chalcopyrite copper iron sulfide
functional: HSE06+D3
remark: D3 may have made this false
spin moment of Fe: 3.64 μB
measured: ordered moment 3.85 μB (chalcopyrite, tetragonal, for Fe, powder neutron diffraction)

akimotoite (magnesium metasilicate)
functional: RPBE
bulk modulus: 176 GPa
measured: bulk modulus 212 GPa (ilmenite, 300 K)

NbRh3 (Pm-3m)
functional: HSE06+D3
isotropic shear modulus: 194 GPa
isotropic Young's modulus: 484 GPa
isotropic Poisson's ratio: 0.247
elastic constant C11: 515 GPa
elastic constant C12: 221 GPa
elastic constant C13: 221 GPa

filled skutterudite PrFe4P12
functional: r2SCAN+D4
remark: 4f moments left out
magnetic moment: 0.0 μB/atom

Hg3AsS4Br (P63mc)
functional: r2SCAN+rVV10
calculated least direct gap: 1.97 eV

sodium metaborate (R-3c)
functional: optB88-vdW
volume: 11 Å³/atom
measured: volume 11.08 Å³/atom (diffraction)

tetragonal europium orthovanadate (I41/amd)
functional: r2SCAN0
spin moment of Eu: 5.92 μB

rhodochrosite (MnCO3) (R-3c)
functional: DFT-LDA
remark: in its own antiferromagnetic order
magnetic moment: 0.0 μB/atom

cubic SrF2 (Fm-3m)
functional: AM05
remark: without LO-TO splitting
highest zone-center phonon: 275 cm-1
measured: highest zone-centre phonon 383 cm⁻¹ (fluorite, 300 K)

cesium manganese bromide (P63/mmc)
functional: optB86b-vdW
remark: in its own antiferromagnetic order
magnetic moment: 0.0 μB/atom

orthorhombic palladium diselenide
functional: HSE06 hybrid DFT
highest phonon at Γ with LO-TO splitting: 285 cm⁻¹

Hg7InS6Cl5 (P-1), geometry optimized at the r²SCAN+rVV10 level
functional: G0W0@PBE
calculated least direct gap: 2.57 eV

HoPO4 (I41/amd)
functional: BEEF-vdW
remark: 4f levels left out
calculated least direct gap: 6.08 eV

barium magnesium tantalate (P-3m1)
functional: revTPSS
calculated least direct gap: 3.60 eV

Nb2CAs MAX phase (P63/mmc)
functional: DFT (PBEsol)
bulk modulus: 223 GPa
measured: bulk modulus 224 GPa (MAX phase)

lithium azide (C2/m)
functional: r2SCAN+D4
bulk modulus: 42 GPa
measured: bulk modulus 19.1 GPa (equation of state)

K3Ta2AsSe11 (Cc), geometry optimized at the r²SCAN+rVV10 level
functional: G0W0@HSE06
calculated band gap: 2.6 eV

orthorhombic aluminum tungstate
functional: DFT (PBEsol)
volume: 16 Å³/atom

α-potassium lutetium tungstate
functional: r2SCAN+rVV10
remark: the highest polar mode's
TO phonon at Γ: 930 cm⁻¹

cubic perovskite potassium zinc fluoride
functional: r2SCAN0
volume: 13 Å³/atom
measured: volume 13.29 Å³/atom (diffraction)

γ-germanium nitride
functional: LAK
lattice constant a: 8.288 Å
measured: a = 8.213 Å (γ, spinel)

CsCl-type thallium chloride
functional: optB86b-vdW
bulk modulus: 28 GPa
measured: bulk modulus 24.04 GPa (CsCl type, single crystal, 300 K, adiabatic, ultrasonic pulse)

α-Fe2O3 (R-3c)
functional: B3LYP
calculated least direct gap: 3.37 eV
measured: smallest direct gap 2.58 eV (corundum, photoelectrochemical spectral response)

wurtzite CdS (P63mc)
functional: RPBE
volume: 27 Å³/atom
measured: volume 25.12 Å³/atom (diffraction)